Computed values

With r2SCAN, we obtain for Pd4Ba4Te3Se (Imm2) (+3% (010) biaxial strain) (remark: without LO-TO splitting) a highest Γ-point phonon frequency of 132 cm-1.
Calculations on AlInBAs3 (P3m1) with MACE-MPA-0 (machine-learned potential) yield a modulus of rigidity (Hill average) of 25.66 GPa, a Hill-averaged Young's modulus of 68.51 GPa, a C11 of 104.7 GPa, a C12 of 53.36 GPa, a C13 of 44.75 GPa and a C33 of 128.4 GPa.
Calculations on Rb6OTe2 (Fm-3m) with MACE-MPA-0 (machine-learned potential) yield a longitudinal sound speed in the polycrystalline material of 2.445 km s⁻¹, an isotropic aggregate VS of 1.468 km s⁻¹ and an elastic Debye temperature θD of 141.8 K.
With HISS, we obtain for TiHf2S4Se2 (P3m1) (constrained to the Hf2SnS4Se2 lattice) a theoretical direct band gap of 1.508 eV.
With TPSS, we obtain for CoB (Cmcm) an E_form of -0.41 eV/atom.
With mBJ, we obtain for ZrAuAgLi2S4 (I222) a theoretical direct band gap of 2.531 eV.
Calculations on GaRuSr2 (R3m) (under an applied pressure of 4.5 GPa) with OFR2 yield an average volume per atom of 28.0 Å^3/atom.
With PBEsol, we obtain for VCo2Al (Fm-3m) a DOS within ~0.4 eV of EF of 0.713 states/eV per atom, a spin polarization near the Fermi level of 49.89 %, a highest Γ-point phonon frequency of the simulation cell of 376.8 cm-1 and a maximum local spin moment of 0.900 Bohr magnetons. Measurements on it find an ordered moment of 0.92 μB (for Co).
Calculations on PbSiO4 (C2221) with LDA (remark: doubtful: it relaxed to a cell whose proportions differ from the given one's by over 8%) yield an E_form of -1.90 eV/atom.
With r2SCAN, we obtain for InB3N4 (P-43m) an average κL at room temperature of 9.860 W/m·K and a mean phonon thermal conductivity κph at room temperature, excluding phonon-isotope scattering of 9.928 W/m·K.
With PBEsol, we obtain for AuSb (Cmcm) a DOS within ~0.2 eV of EF of 0.370 states/eV per atom and a Fermi-surface average of vF of 8.280 10⁵ m/s.
With PBEsol, we obtain for InScMg2 (P4/mmm) an average volume per atom of 21.5 Å^3/atom.